Simulation summary

formula; space group; case; method; remark; result; lab value
orthorhombic Nb-Cu compound Nb2Cu; Fmmm, No. 69; -; DFT-HSE06; -; lowest optical phonon at the zone centre (negative if imaginary) 116.3 cm⁻¹; -
orthorhombic Ta-Ir-Rh-Ni compound TaIrRhNi; Pmmm, No. 47; lattice fixed to that of HfIrRhNi; DFT-r2SCAN; -; "density of states within about 0.2 eV of the Fermi level 0.418 states/eV per atom; mean Fermi velocity 3.981 10⁵ m/s; spin polarisation near the Fermi level -40.69 %; largest spin moment on one atom 0.473 μB; Drude plasma energy (mean over directions) 3.971 eV; resistivity times mean free path, ρλ (mean over directions) 17.02 10⁻¹⁶ Ω m²"; -
Mg3NSb; Pm-3m; at 15 GPa; DFT-PBEsol; doubtful; "mean electronic relative permittivity 15.82; long-wavelength refractive index (mean over directions) 3.977"; -
tetragonal In2AlP2As; I-4m2, No. 119; -1.6% (001) biaxial strain; DFT-HSE06; -; theoretical smallest direct gap 1.759 eV; -
Ta2ZrMoP4; P3m1; -; DFT-HSE06; -; volume 16 Å³/atom; -
hexagonal Ti-Pt-Cu-In compound Ti2PtCuIn2; P-6m2, No. 187; -; BEEF-vdW; -; volume 18 Å³/atom; -
Rb2PbCl6; Fm-3m; -; DFT-r2SCAN; -; volume 30 Å³/atom; volume = 29.43 Å³/atom (diffraction)
magnesite (MgCO3); R-3c, No. 167; -; optPBE-vdW; -; theoretical smallest direct gap 5.616 eV; -
tetragonal CsRb3N6I2; P4, No. 75; -; DFT-r2SCAN; -; "density 3.642 g/cm³; mean distance to the nearest neighbour 2.274 Å; lattice constant a 6.361 Å; lattice constant c 8.195 Å; mean distance from Rb to its 4 nearest neighbours 3.126 Å; mean distance from Cs to its 4 nearest neighbours 3.243 Å"; -
orthorhombic Sr2PtO4 (strontium platinum oxide); Imma, No. 74; -; DFT-r2SCAN; without LO-TO splitting; highest zone-center phonon frequency 614 cm-1; -
Ca2SnF8; C2/m; -; DFT-r2SCAN; -; volume 14 Å³/atom; -
cubic Mg-Sc-Ag compound MgSc2Ag; Fm-3m, No. 225; -; AM05; -; "density of states within about 0.2 eV of the Fermi level 1.081 states/eV per atom; mean Fermi velocity 2.729 10⁵ m/s"; -
monoclinic Al2Se5 (aluminum selenide); C2/m, No. 12; -1% [010] uniaxial strain; r2SCAN+rVV10; -; "energy relative to the unstrained cell 0.779 meV/atom; uniaxial stress, positive in tension -0.956 GPa"; -
monoclinic MgZnHfO4 (magnesium zinc hafnium oxide); Cm, No. 8; -; SevenNet-l3i5+D3(BJ) (machine-learned potential); -; "shear modulus (Hill average) 49.04 GPa; Young's modulus (Hill average) 132.3 GPa; highest zone-centre vibration of the computed cell 720.6 cm⁻¹; energy of mixing from Zn2HfO4 and Mg2HfO4 in the C2/m structure 5.843 meV/atom; Poisson's ratio (Hill average) 0.349; longitudinal speed of sound in a polycrystal 5.899 km/s"; -
trigonal TiSnPtS6 (titanium tin platinum sulfide); P3m1, No. 156; shear strain of +3.6% between the [1-100] and [11-20] directions; optB88-vdW; doubtful: the cells may differ in a second way, such as a distortion that only some of them made, so their differences needn't come from the stated change; theoretical smallest direct gap 0.429 eV; -
Mg7Ga; Fm-3m; -; PET-MAD-S 1.6 (machine-learned potential); without LO-TO splitting; highest zone-center phonon frequency 281 cm-1; -
tetragonal Ti-Pd compound TiPd2; I4/mmm, No. 139; +2% [100] uniaxial strain; vdW-DF2; -; lowest optical phonon at the zone centre (negative if imaginary) 111.8 cm⁻¹; -
trigonal SrMg2SbBi; P3m1, No. 156; -; DFT-PBEsol; -; elastic Debye temperature 235.1 K; -
tetragonal Au-Li compound Au3Li; P4/mmm, No. 123; -; vdW-DF-cx; -; density of states within about 0.2 eV of the Fermi level 0.260 states/eV per atom; -
L12 TaCo3; Pm-3m, No. 221; -; vdW-DF3-opt1; -; "density of states within about 0.2 eV of the Fermi level 0.897 states/eV per atom; mean Fermi velocity 2.686 10⁵ m/s"; -
rhombohedral ordered CdSe0.4Te0.6; R3m, No. 160; -; PET-OMAD-S+D3(BJ) (machine-learned potential); -; "mean lattice thermal conductivity at 300 K 2.559 W/(m K); lattice thermal conductivity across the c axis at 300 K 2.652 W/(m K); lattice thermal conductivity along the c axis at 300 K 2.373 W/(m K); mean lattice thermal conductivity at 300 K with a single isotope of each element 2.586 W/(m K)"; -
cubic Kr; Pm-3n, No. 223; 1.5 GPa; rVV10; without LO-TO splitting; highest zone-center phonon frequency 134 cm-1; -
tetragonal Ni6SiAs; P4/mmm, No. 123; -; DFT-PBEsol; -; volume 11 Å³/atom; -
trigonal Mg2Hg2SSe3; P3m1, No. 156; -; DFT-HSE06; -; "lattice constant a 4.256 Å; lattice constant c 13.78 Å; density 5.523 g/cm³; mean distance to the nearest neighbour 2.567 Å; shortest distance from S to its first shell of neighbours 2.458 Å; longest distance from S to its first shell of neighbours 2.584 Å"; -